DFT results

Formula	Symmetry	System	Theory	Calculated E_gap [eV]	expt.
CuCrWS₄	No. 10	-	PBEsol	0.0	-
zinc-blende CdS	-	(111) in-plane biaxial strain of +3%	GW (G0W0@PBE)	1.5	unstrained CdS (sphalerite, F-43m): band gap = 2.4 eV
Mn2NCl	Pm	-	PBEsol	0.0	-
LiInO₂	No. 141	(001) in-plane biaxial strain of -1.2%	HSE06@PBE	3.3	LiInO2 (I41/amd): optical gap = 4.0 eV (from a Tauc plot, at an unstated temperature, by diffuse reflectance, on a powder)
LiZnSb	No. 186	+1.2% axial strain in the [010] direction	HSE06@PBE	0.8	-
YScCo₂Ga₁₀	No. 47	-	LDA	0.0	-
W₂Se₃S	-	2D sheet, biaxial in-plane strain ε = +2%	r2SCAN+rVV10	1.5	-
Ti₂Fe₄InAs	No. 166	-	WC	0.0	-
argutite (GeO₂)	-	(100) in-plane biaxial strain of +2%	MS2	1.2	unstrained GeO2 (rutile, P42/mnm): band gap = 4.68 eV
CeGdCuO₄	No. 63	-	HSE06	0.0	-
Cd₄S₃Se	No. 156	-	r2SCAN	1.2	-
rutile MgF2	P42/mnm	+1.6% uniaxial strain along [110], other dimensions held	PBE	6.8	unstrained MgF2 (P42/mnm): optical gap = 11.8 eV (single crystal)
ZrBr₄	No. 13	-	HSE06@PBE	4.2	-
TiPt₂CoSi₄	No. 6	-0.75% axial strain in the [010] direction	PBE	0.0	-
PbSrTi₂O₆	No. 99	in the unit cell of BaSrTi₂O₆	HSE06	3.3	Pb0.5Sr0.5TiO3 (alloy): optical gap = 3.55 eV (film)
Zn₃CTe	No. 156	in the unit cell of Zn₃CSe	PBEsol	0.0	-
HfZrSi₂O₈	No. 6	in the unit cell of HfZrTi₂O₈	SCAN	4.6	-
HfSSe	No. 186	-	SCAN	0.9	-
CuAg₃Cl₄	No. 215	-	GFN1-xTB (tight binding)	1.9	-
InBN₂	No. 156	-	MS2	0.0	-
PbZnTe2	Pmn21	-	PBE	0.6	-
Cd2InSbO2	I4/mmm	at 7.5 GPa	LDA	0.0	-
MnFeNi₆	No. 225	-	PBE	0.0	-
LuAlO3	P63/mmc	-	PBE	3.6	-